First-principles data

We ran MS2 on alpha-CdSO4 (space group Pmn21) and found that its volume is 12 Å³ per atom. When it is measured, the volume is 12.12 Å³/atom (diffraction).
We ran GGA-PBEsol on Nb2CAs MAX phase (space group P63/mmc, hexagonal) and found that its volume is 14 Å³ per atom.
When Rh2FeSn (space group I4/mmm) is calculated with revPBE, the net magnetic moment is 1.0 μB per atom. Experiment gives it a saturation moment per atom of 0.925 μB (tetragonally distorted Heusler, 4.2 K).
When C15 ZrCr2 (space group Fd-3m) is calculated with r2SCAN+D3, the formation energy is 0.1 eV per atom.
When orthorhombic cuprous thiocyanate (space group Pbca, orthorhombic) is calculated with AM05, the computed band gap is 2.3 eV. Experiment gives CuSCN (beta, hexagonal (rhombohedral), R3m) a band gap of 3.6 eV (powder, UV-visible absorption).
When filled skutterudite CeOs4P12 is calculated with optB86b-vdW, the lattice constant a is 8.103 Å. In experiments on CeOs4P12 (Im-3), a = 8.063 Å (filled skutterudite, LaFe4P12 type).
We ran GGA-PBEsol on orthorhombic iridium(IV) selenide (space group Pnma, orthorhombic) and found that its volume is 19 Å³ per atom. Experiment gives it a volume of 19.35 Å³/atom (diffraction).
We ran RPBE on δ-tungsten monocarbide and found that its isotropic shear modulus is 274 GPa, its isotropic Young's modulus is 661 GPa, its isotropic Poisson's ratio is 0.205, its elastic constant C11 is 681 GPa, its elastic constant C12 is 222 GPa and its elastic constant C13 is 164 GPa. Experimentally, it has a shear modulus of 282 GPa (hexagonal), a Young's modulus of 720 GPa (298 K), a Poisson's ratio of 0.22 (hexagonal), a C11 of 720 GPa (single crystal, ultrasonic pulse-echo), a C12 of 254 GPa (single crystal) and a C13 of 267 GPa (single crystal).
When rock-salt KBr (space group Fm-3m) is calculated with PBE+D3, the volume is 35 Å³ per atom. Experimentally, it has a volume of 35.94 Å³/atom (diffraction).
When GdCd4O(BO3)3 (space group Cm) (on the r2SCAN structure) is calculated with CAM-B3LYP, the computed band gap is 6.9 eV.
We ran vdW-DF-cx on cubic Laves phase TaCo2 and found that its formation energy is -0.2 eV per atom.
We ran RPBE on perovskite potassium metatantalate and found that its lattice constant a is 4.055 Å. In the lab, it shows a = 3.989 Å (single crystal).